Computed values

When tetragonal CeCu2Sn2 (space group I4/mmm) is calculated with DFT-PBEsol, the crystallographic density Dx is 8.174 g/cm³, the mean nearest-neighbor separation is 2.711 Å, the unit cell dimension a is 4.356 Å, the cell parameter along the c axis is 10.80 Å and the ⟨dNN⟩ (Sn site, 5-fold coordination) is 2.590 Å.
When orthorhombic Fe2Rh3Pt2Ni (space group Amm2) is calculated with DFT-PBEsol, the crystallographic density Dx is 13.87 g/cm³, the mean nearest-neighbor separation is 2.556 Å, the unit cell dimension a is 2.669 Å, the b-axis length is 5.328 Å, the cell parameter along the c axis is 14.64 Å and the ⟨dNN⟩ (Rh site, 13-fold coordination) is 2.707 Å.
When orthorhombic ZrCrSi4C6 (space group Pmm2) is calculated with DFT-PBEsol, the crystallographic density Dx is 4.051 g/cm³, the mean nearest-neighbor separation is 1.904 Å, the unit cell dimension a is 3.116 Å, the b-axis length is 3.154 Å, the cell parameter along the c axis is 13.66 Å and the ⟨dNN⟩ (Cr site, 4-fold coordination) is 1.881 Å.
When monoclinic InCu3Se2 (space group C2/m) is calculated with DFT-r2SCAN, the crystallographic density Dx is 6.559 g/cm³, the mean nearest-neighbor separation is 2.526 Å, the unit cell dimension a is 14.73 Å, the b-axis length is 3.861 Å, the cell parameter along the c axis is 8.727 Å and the β angle of the conventional unit cell is 109.1 degrees.
We ran DFT-HSE06 on monoclinic Ca2GeS4 (space group P2_1/m) and found that its crystallographic density Dx is 2.881 g/cm³, its mean nearest-neighbor separation is 2.378 Å, its unit cell dimension a is 6.563 Å, its b-axis length is 6.686 Å, its cell parameter along the c axis is 7.739 Å and its β angle of the conventional unit cell is 107.4 degrees. As measured, Ca2GeS4 (orthorhombic, Pnma) has a density of 2.66 g/cm³ (calculated from X-ray cell).
We ran DFT-r2SCAN on rhombohedral CdCr2VO6 (space group R3) (R3 order with 38% unlike pairs) and found that its crystallographic density Dx is 5.796 g/cm³, its mean nearest-neighbor separation is 1.952 Å, its unit cell dimension a is 5.131 Å and its cell parameter along the c axis is 27.40 Å.
When tetragonal Ti5Mo4Al (space group P4/mmm) is calculated with DFT-r2SCAN, the crystallographic density Dx is 6.807 g/cm³, the mean nearest-neighbor separation is 2.714 Å, the unit cell dimension a is 3.199 Å, the cell parameter along the c axis is 15.50 Å and the ⟨dNN⟩ (Mo site, 8-fold coordination) is 2.728 Å.
When CoCu4Ag4 (space group I4/mmm) is calculated with DFT-r2SCAN (remark: not the ground state), the crystallographic density Dx is 9.655 g/cm³, the mean nearest-neighbor separation is 2.626 Å, the unit cell dimension a is 8.198 Å, the cell parameter along the c axis is 3.811 Å and the ⟨dNN⟩ (Co site, 12-fold coordination) is 2.756 Å.
When C5As4 (space group R3c) (at 6 GPa) is calculated with r2SCAN+rVV10, the crystallographic density Dx is 5.246 g/cm³, the mean nearest-neighbor separation is 1.662 Å, the shortest As nearest-neighbour distance is 1.807 Å, the largest As–ligand distance in the first coordination shell is 1.868 Å and the volume change is -42.88 %.
We ran DFT-r2SCAN on monoclinic TaIr5 (space group C2/m) and found that its crystallographic density Dx is 21.52 g/cm³, its mean nearest-neighbor separation is 2.729 Å, its unit cell dimension a is 8.715 Å, its b-axis length is 3.887 Å, its cell parameter along the c axis is 5.484 Å and its β angle of the conventional unit cell is 108.4 degrees.
We ran DFT-r2SCAN on trigonal MgBe7S5Se3 (space group P3m1) and found that its crystallographic density Dx is 3.058 g/cm³, its mean nearest-neighbor separation is 2.155 Å, its unit cell dimension a is 3.585 Å, its cell parameter along the c axis is 23.64 Å and its ⟨dNN⟩ (Mg site, 4-fold coordination) is 2.360 Å.
When monoclinic BaSrCa2Zn4Ge4 (space group C2/m) is calculated with DFT-r2SCAN, the crystallographic density Dx is 4.987 g/cm³, the mean nearest-neighbor separation is 2.756 Å, the unit cell dimension a is 19.17 Å, the b-axis length is 4.324 Å, the cell parameter along the c axis is 7.480 Å and the β angle of the conventional unit cell is 112.9 degrees.
We ran DFT-r2SCAN on tetragonal TiHfCN (space group P4/mmm) and found that its crystallographic density Dx is 9.562 g/cm³, its mean nearest-neighbor separation is 2.211 Å, its unit cell dimension a is 3.127 Å, its cell parameter along the c axis is 4.481 Å and its ⟨dNN⟩ (Hf site, 6-fold coordination) is 2.221 Å.
When tetragonal MnCd2 (space group P4/mmm) is calculated with DFT-PBEsol (remark: not the ground state), the crystallographic density Dx is 7.340 g/cm³, the mean nearest-neighbor separation is 2.747 Å, the unit cell dimension a is 4.649 Å, the cell parameter along the c axis is 2.929 Å and the ⟨dNN⟩ (Cd site, 10-fold coordination) is 3.000 Å.
We ran DFT-HSE06 on delafossite AgScO2 (space group R-3m) and found that its crystallographic density Dx is 5.540 g/cm³, its mean nearest-neighbor separation is 2.085 Å, its unit cell dimension a is 3.217 Å, its cell parameter along the c axis is 18.55 Å and its ⟨dNN⟩ (Ag site, 2-fold coordination) is 2.075 Å. In experiments on it, a = 3.211, c = 18.538 Å (3-layer polytype, powder).
We ran DFT-r2SCAN on cubic KRuO3 (space group Pm-3m) and found that its crystallographic density Dx is 5.374 g/cm³, its mean nearest-neighbor separation is 2.097 Å, its unit cell dimension a is 3.874 Å and its ⟨dNN⟩ (K site, 3-fold coordination) is 2.739 Å.
When rhombohedral Au2CuIn4 (space group R-3m) is calculated with DFT-r2SCAN, the crystallographic density Dx is 9.953 g/cm³, the mean nearest-neighbor separation is 2.689 Å, the unit cell dimension a is 4.374 Å, the cell parameter along the c axis is 27.70 Å and the mean first-shell distance at the In site is 3.023 Å.
We ran DFT-r2SCAN on rhombohedral LaYSbAs (space group R3m) and found that its crystallographic density Dx is 5.920 g/cm³, its mean nearest-neighbor separation is 3.042 Å, its unit cell dimension a is 4.374 Å, its cell parameter along the c axis is 21.56 Å and its ⟨dNN⟩ (As site, 6-fold coordination) is 3.037 Å.
We ran DFT-r2SCAN on cubic VSi4 (space group Im-3m) and found that its crystallographic density Dx is 3.422 g/cm³, its mean nearest-neighbor separation is 2.343 Å, its unit cell dimension a is 5.411 Å and its ⟨dNN⟩ (Si site, 2-fold coordination) is 2.343 Å.
We ran rev-vdW-DF2 on trigonal VTiPtSe6 (space group P3m1) and found that its crystallographic density Dx is 6.700 g/cm³, its mean nearest-neighbor separation is 2.534 Å, its unit cell dimension a is 3.585 Å, its cell parameter along the c axis is 17.09 Å and its ⟨dNN⟩ (Ti site, 6-fold coordination) is 2.570 Å.
We ran DFT-PBEsol on triclinic CrAl2S4 (space group P-1) and found that its crystallographic density Dx is 3.278 g/cm³, its mean nearest-neighbor separation is 2.371 Å, its unit cell dimension a is 3.490 Å, its b-axis length is 5.947 Å, its cell parameter along the c axis is 6.577 Å and its ⟨dNN⟩ (Al site, 9-fold coordination) is 2.682 Å. Experiment gives CrAl2S4 (spinel, Fd-3m) a density of 3.19 g/cm³ (X-ray density).
When hexagonal Mo2Co3Al (space group P6_3/mmc) is calculated with DFT-r2SCAN, the crystallographic density Dx is 8.951 g/cm³, the mean nearest-neighbor separation is 2.403 Å, the unit cell dimension a is 4.779 Å, the cell parameter along the c axis is 7.423 Å and the minimum nearest-neighbour distance for Mo is 2.615 Å.
We ran DFT-r2SCAN on tetragonal Cs2IrF5 (space group P4/mmm) and found that its crystallographic density Dx is 5.201 g/cm³, its mean nearest-neighbor separation is 2.289 Å, its unit cell dimension a is 6.582 Å, its cell parameter along the c axis is 4.075 Å and its ⟨dNN⟩ (Ir site, 6-fold coordination) is 2.020 Å.
We ran DFT-r2SCAN on hexagonal YZnIn (space group P-6m2) and found that its crystallographic density Dx is 6.588 g/cm³, its mean nearest-neighbor separation is 2.857 Å, its unit cell dimension a is 4.619 Å, its cell parameter along the c axis is 3.671 Å and its minimum nearest-neighbour distance for In is 2.667 Å.